Calculated properties

According to DFT (PBEsol), BaCaPd4P4 (I4/mmm) has a volume per atom of 17.6 Å³ per atom.

In the lab, unstrained K2SiF6 (Fm-3m) shows a volume of 14.99 Å³/atom (diffraction). According to DFT (PBE), hieratite (K$_{2}$SiF$_{6}$) (uniaxially strained by +1.6% along [001]) has a volume per atom of 15.8 Å³ per atom.

According to PET-MAD-S 1.6 (machine-learned potential), Hf2Mo2CN3 (R-3m) has a volume per atom of 11.2 Å³ per atom.

According to EAM (force field), PdNi (P$\bar{6}$m2, hexagonal) has a volume per atom of 13.3 Å³ per atom.

In experiments on YH3O3 (P63/m), the volume is 8.59 Å³/atom (diffraction). At the MACE-MPA-0 (machine-learned potential) level, YH$_{3}$O$_{3}$ (P6$_{3}$, hexagonal) (remark: doubtful) shows a volume per atom of 8.8 Å³ per atom.

At the SevenNet-l3i5 (machine-learned potential) level, Pt$_{3}$Zn$_{3}$SnSb (Pmm2, orthorhombic) shows a volume per atom of 17.2 Å³ per atom.

According to SevenNet-0 (machine-learned potential), Zr$_{3}$TiS$_{8}$ (Amm2, orthorhombic) has a volume per atom of 19.9 Å³ per atom.

At the DFT-LDA level, Ba$_{2}$TiSnO$_{6}$ (P4/mmm, tetragonal) shows a volume per atom of 13.1 Å³ per atom.

At the DFT (PBEsol) level, CrOsO6 (P4/mbm) (+0.5% biaxial strain in the (001) plane) shows a volume per atom of 12.0 Å³ per atom.

According to DFT (PBE), Mo$_{2}$FeGe$_{2}$ (Pnnm, orthorhombic) has a volume per atom of 14.5 Å³ per atom.

At the DFT (PBE) level, Be$_{5}$Fe$_{2}$Al$_{4}$ (C2/m, monoclinic) (under biaxial strain of -1.2% in the (001) plane) shows a volume per atom of 11.1 Å³ per atom.

According to PBE+D3(BJ), In$_{4}$S$_{3}$Se$_{3}$ (P2/m, monoclinic) has a volume per atom of 24.1 Å³ per atom.

At the rev-vdW-DF2 level, InNaO (P4/mmm) shows a volume per atom of 17.3 Å³ per atom.

According to SevenNet-0 (machine-learned potential), SnSb$_{7}$ (R3m, rhombohedral) has a volume per atom of 32.1 Å³ per atom.

At the GFN1-xTB (tight binding) level, wurtzite AlP shows a volume per atom of 21.5 Å³ per atom.

According to PET-OMat-S (machine-learned potential), MgAg6 (I4/mmm) (+0.5% uniaxial strain along [100]) has a volume per atom of 18.0 Å³ per atom.

At the DFT (PBE) level, BaPbOS (R3m, rhombohedral) (uniaxially strained by -1% along [0001]) shows a volume per atom of 24.9 Å³ per atom.

At the DFT (PBEsol) level, Se2MoO9 (Cmmm) (at 3 GPa) shows a volume per atom of 12.8 Å³ per atom.

According to PBEsol+D3(BJ), Zn$_{3}$S$_{2}$Se (P3m1, trigonal) (ordered, space group P3m1, 33% unlike pairs) has a volume per atom of 19.7 Å³ per atom.

At the rev-vdW-DF2 level, TaReS$_{4}$ (P$\bar{6}$m2, hexagonal) (at 6 gigapascals) shows a volume per atom of 16.8 Å³ per atom.

At the DFT (PBE) level, Ag$_{2}$InGaO$_{4}$ (P2/m, monoclinic) shows a volume per atom of 14.0 Å³ per atom.

According to MACE-MPA-0 (machine-learned potential), Mn$_{6}$IrAu (P$\bar{6}$m2, hexagonal) has a volume per atom of 12.8 Å³ per atom.

At the vdW-DF-C09 level, wurtzite BeTe (under biaxial strain of -0.75% in the (0001) plane) shows a volume per atom of 22.1 Å³ per atom.

At the DFT (r2SCAN) level, Ag5NI2 (R-3m) shows a volume per atom of 22.8 Å³ per atom.